Simulation summary

HSEsol run on triclinic CaGe2O5, H-on-O substitution (site 1 of 5), 1 out of 20 finished: theoretical widest gap near the Fermi level = 2.990 eV, theoretical gap between filled and empty levels = 0.937 eV, net spin moment of the cell = 1 μB, largest spin moment on one atom = 0.160 μB
DFT-PBEsol run on Ba2BiSbO6 (space group R-3) finished: theoretical widest gap near the Fermi level = 1.851 eV, theoretical gap between filled and empty levels = 1.851 eV
HISS run on lead diiodide, freestanding sheet finished: theoretical widest gap near the Fermi level = 3.441 eV, theoretical gap between filled and empty levels = 3.441 eV
DD-RSH-CAM run on CaV2O5 (space group Pmmn), Se-on-vanadium substitution, 1 out of 8 (remark: doubtful) finished: theoretical widest gap near the Fermi level = 3.778 eV
optPBE-vdW run on WZ indium(III) phosphide, Ti-on-In substitution, 1 out of 24 (remark: doubtful: the moment doesn't fit the electron count, so bands are partly filled on this k-mesh) finished: theoretical widest gap near the Fermi level = 0.625 eV, theoretical gap between filled and empty levels = 0.000 eV; vs expt.: InP (P63mc): band gap 1.42 eV (nanostructure, 300 K, photoluminescence)
DFT-r2SCAN run on rhombohedral lanthanum gallate, Y-on-La substitution, 1 out of 6 finished: theoretical widest gap near the Fermi level = 4.447 eV, theoretical gap between filled and empty levels = 4.447 eV; vs expt.: undoped LaGaO3 (orthorhombic perovskite, Pnma): band gap 4.4 eV
DFT-HSE06 run on monoclinic silver(I) carbonate, Co-on-C substitution, 1 out of 6 (remark: doubtful: the moment doesn't fit the electron count, so bands are partly filled on this k-mesh) finished: theoretical widest gap near the Fermi level = 1.496 eV, theoretical gap between filled and empty levels = 0.000 eV, net spin moment of the cell = 4.167 μB, largest spin moment on one atom = 2.898 μB; vs expt.: undoped Ag2CO3 (monoclinic, P21/m): band gap 2.5 eV
r2SCANh run on InGa4Al3N8 (space group Cm), neutral Al-on-Ga antisite defect (site 4 of 4), 32-atom simulation cell finished: theoretical widest gap near the Fermi level = 3.149 eV, theoretical gap between filled and empty levels = 3.149 eV